Simulation summary

intermetallic Mn2CoPd (space group P4/mmm) by SevenNet-l3i5 (machine-learned potential) → bulk modulus B 163 GPa
Ba2ScTaO6 (barium scandium tantalum oxide) (space group P4/mmm) by AM05 → bulk modulus B 159 GPa
ordered Ta0.5Nb0.5Ru (space group P4/mmm) by PET-OMat-S (machine-learned potential) → bulk modulus B 225 GPa
Li3SrAlTe4 (lithium strontium aluminum telluride) (space group P-43m) by DFT (PBE) → bulk modulus B 30 GPa
face-centered cubic iridium by DFT (PBE) → bulk modulus B 351 GPa [expt.: bulk modulus 365.79 GPa (298 K)]
wurtzite indium(III) arsenide by DFT (r2SCAN) → bulk modulus B 57 GPa [expt.: InAs (zincblende, F-43m): bulk modulus 58.1 GPa]
2H-aluminum nitride by DFT (PBE) → bulk modulus B 195 GPa [expt.: bulk modulus 194 GPa (4-coordinated)]
diamond cubic silicon (space group Fd-3m) by DFT-LDA → bulk modulus B 97 GPa [expt.: bulk modulus 99 GPa (diamond)]
intermetallic FePd3 (space group Pm-3m), with the lattice vectors of FeCo3 by DFT (PBE) → bulk modulus B 584 GPa [expt.: FePd3 (atomically ordered cubic (Cu3Au type), Pm-3m): bulk modulus 183 GPa (high-pressure powder neutron diffraction)]
ZrSnS2Se2 (space group Pm) by DFT-LDA → bulk modulus B 34 GPa
intermetallic Ru2Cu5Al5 (space group R3) by PET-OMat-S (machine-learned potential) → bulk modulus B 132 GPa
Ba2RuTaO6 (space group Fm-3m) by MACE-MPA-0 (machine-learned potential) → bulk modulus B 162 GPa
ordered Cd0.5Zn0.5Bi2 (space group F222) by PET-OMat-S (machine-learned potential) → bulk modulus B 27 GPa
InBSb2 (space group P-4m2) by DFT-LDA → bulk modulus B 66 GPa
ZrNBr (space group Pmmn) by MACE-MPA-0+D3(BJ) (machine-learned potential) → bulk modulus B 45 GPa
V4C3Si (space group P63/mmc) by PET-MAD-S 1.6 (machine-learned potential) → bulk modulus B 216 GPa
Pd3Pt3Si2 (palladium platinum silicide) (space group Pmmm) by SevenNet-l3i5 (machine-learned potential) → bulk modulus B 201 GPa
ordered W0.375Mo0.625N (space group P-3m1) by PET-OMAD-S (machine-learned potential) → bulk modulus B 355 GPa
GaAl2P2As (space group Imm2) by PET-OMat-S (machine-learned potential) → bulk modulus B 74 GPa
zinc-blende gallium(III) arsenide by DFT (PBEsol) → bulk modulus B 69 GPa [expt.: bulk modulus 75.5 GPa]
ordered Cd0.5Mg0.5 (space group P-6m2), with the lattice vectors of CdZn by DFT-LDA → bulk modulus B 108 GPa
Ti (space group Im-3m) by SevenNet-0 (machine-learned potential) → bulk modulus B 93 GPa [expt.: bulk modulus 89.6 GPa (β, adiabatic, just above the α-β transformation temperature)]
Rb2IBr (space group P4/mmm) by PBE+D3 → bulk modulus B 13 GPa
InAl5N5P (space group P3m1) by MACE-MPA-0 (machine-learned potential) → bulk modulus B 149 GPa